Computed values

DFT (PBEsol) gives KScNb<sub>2</sub>O<sub>6</sub> [P4/mmm] a mean atomic volume of 12.7 Å3/atom.
DFT (PBE) gives Ti<sub>7</sub>Cu<sub>3</sub>Al<sub>4</sub> [P4mm] (-2% isotropic strain within the (001) plane) a mean atomic volume of 15.1 Å3/atom.
In experiments on unstrained NiTa2O6 (P42/mnm), the volume is 11.33 Å³/atom (diffraction). DFT (PBEsol) predicts that nickel tantalate (NiTa<sub>2</sub>O<sub>6</sub>) [P-1] (+2% isotropic strain within the (001) plane) has a mean atomic volume of 12.5 Å3/atom.
SevenNet-0 (machine-learned potential) predicts that Zr<sub>4</sub>PtZn [C2/m] has a mean atomic volume of 20.4 Å3/atom.
In the lab, RhTe2 (Pa-3) shows a volume of 22.27 Å³/atom (diffraction). PET-OMat-S (machine-learned potential) predicts that rhodium ditelluride (RhTe<sub>2</sub>) [Pnnm] has a mean atomic volume of 24.4 Å3/atom.
When unstrained SiC (P3m1) is measured, the volume is 10.33 Å³/atom (diffraction). EDIP (force field) gives 39R-silicon carbide (+1.5% isotropic strain within the (11-20) plane) a mean atomic volume of 10.6 Å3/atom.
Measurements on W (Im-3m) find a volume of 15.85 Å³/atom (diffraction). rSCAN predicts that fcc tungsten has a mean atomic volume of 16.2 Å3/atom.
Measurements on unstrained Rh2CuSn (Fm-3m) find a volume of 14.51 Å³/atom (diffraction). DFT (PBE) predicts that Heusler Rh2CuSn [Fm-3m] (+2.4% biaxial strain in the (001) plane) has a mean atomic volume of 15.3 Å3/atom.
EAM (force field) gives NiCoAl [F-43m] (-0.75% biaxial strain in the (001) plane) a mean atomic volume of 13.2 Å3/atom.
DFT (PBEsol) gives Zn<sub>3</sub>As<sub>2</sub>S<sub>2</sub>Cl<sub>8</sub> [C2/m] (at 2 GPa) a mean atomic volume of 20.9 Å3/atom.
In the lab, unstrained NiAl (Pm-3m) shows a volume of 11.96 Å³/atom (diffraction). PET-OMAD-S (machine-learned potential) gives B2 nickel monoaluminide (-1% axial strain in the [111] direction) a mean atomic volume of 11.7 Å3/atom.
SevenNet-0+D3(BJ) (machine-learned potential) gives CuAu-ordered Al<sub>0.5</sub>Ga<sub>0.5</sub>As (-3% isotropic strain within the (110) plane) a mean atomic volume of 22.2 Å3/atom.